Calculated properties

Formula  Symmetry  System  expt.  Method  Remark  Result
As2 Cu1 Fe1 Na1  I-4m2  -  -  r²SCAN  -  calculated density 5.25 g/cc; cohesive energy per atom 3.34 eV/atom; total density of states (TDOS) at E_F 0.353 per eV per atom
Fe3 Li2 O5  P1  -  -  r2SCAN+U  -  energy relative to the most stable decomposition products 25 meV/atom
Br6 Na1 V2  Fdd2  -  -  r2SCAN+U  -  largest atom-resolved magnetic moment 2.53 Bohr magnetons; magnetization 0.23 T; E(lowest non-FM order) − E(FM) 9.2 meV per magnetic atom
Cu2 Gd1 Pt1 Zn2  Imm2  -  -  GGA-PBEsol  -  f → unoccupied band transition energy within Hubbard-I 7.3 eV
Ba1 Cl4 Cr1  I4_1/a  -  -  GGA-PBE  -  calculated density 3.09 g/cc; cohesive energy per atom 3.68 eV/atom
Fe11 Li2 N4 Pd3  C2/m  -  -  r²SCAN  -  V/N 11.2 Å3/atom
hafnium oxide  P4_2/nmc  non-spin-polarized  HfO2 (P21/c): shear modulus = 109.2 GPa (powder, sonic resonance at room temperature); HfO2 (monoclinic, P21/c): Young's modulus = 240 GPa (298 K)  r²SCAN  -  shear modulus G 64 GPa; E 173 GPa
Cs2MnMoF6  P2/c  -  -  r2SCAN+U  -  largest atom-resolved magnetic moment 4.24 Bohr magnetons; magnetization 0.00 T; E(lowest non-FM order) − E(FM) -127 meV per magnetic atom
B1 Na1 O8 S2  P1  -  -  r²SCAN  -  V/N 11.4 Å3/atom
I1 La2 Ru2  P-6m2  -  -  r2SCAN+rVV10  -  V/N 28.7 Å3/atom
ScB2C  Pbam  -  -  r²SCAN  -  shear modulus G 163.3 GPa; E 385 GPa
Cr1 F5 Lu1  P4/m  -  -  r2SCAN+U  -  total magnetic moment per atom 0.00 μB per atom
Cr1 O6 Sm1 Te1  P-31c  -  -  HSE  4f moments left out  largest atom-resolved magnetic moment 2.45 Bohr magnetons; magnetization 0.00 T; E(lowest non-FM order) − E(FM) -4 meV per magnetic atom
KRuO2  C2/m  -  -  r2SCAN+rVV10  -  calculated density 5.74 g/cc; energy relative to the most stable decomposition products 26 meV/atom; cohesive energy per atom 4.60 eV/atom; total density of states (TDOS) at E_F 0.28 per eV per atom
Cr1 Nb2 O6  Cmc2_1  -  -  r2SCAN+U  -  largest atom-resolved magnetic moment 3.08 Bohr magnetons; magnetization 0.00 T; E(lowest non-FM order) − E(FM) -2 meV per magnetic atom
Cd2 Na14 O9  P-3  -  -  r²SCAN  -  total magnetic moment per atom 0.00 μB per atom
Mn4 S8 Ta1  R3m  -  -  r²SCAN  -  V/N 19.8 Å3/atom
YCmBr6  R3  -  -  r2SCAN+rVV10  -  V/N 35.2 Å3/atom
Mg1 O4 V2  I4_1/a  -  -  r2SCAN+U  -  theoretical smallest direct gap 1.57 eV
Ca1 Fe4 Na1 P4  P4/mmm  non-spin-polarized  -  r2SCAN+rVV10  -  V/N 13.8 Å3/atom
Hg3 I2 Te2  I2_13  -  Hg3 I2 Te2 (monoclinic, C2/c): density = 7.508 g/cm³ (calculated from X-ray cell)  r²SCAN  -  calculated density 7.08 g/cc; energy relative to the most stable decomposition products -44 meV/atom; cohesive energy per atom 1.52 eV/atom
Au2O(SO4)  Cmme  -  -  r2SCAN+rVV10  -  ΔH_f -0.52 eV/atom
CeCu3Al6  Amm2  -  -  GGA-PBE  -  largest atom-resolved magnetic moment 0.63 Bohr magnetons; magnetization 0.05 T; unsigned degree of spin polarisation at E_F 46 %; E(lowest non-FM order) − E(FM) 3 meV per magnetic atom
Cu2Sc3F15  P2/m  -  -  r²SCAN  -  largest atom-resolved magnetic moment 1.19 Bohr magnetons; magnetization 0.00 T; E(lowest non-FM order) − E(FM) -170 meV per magnetic atom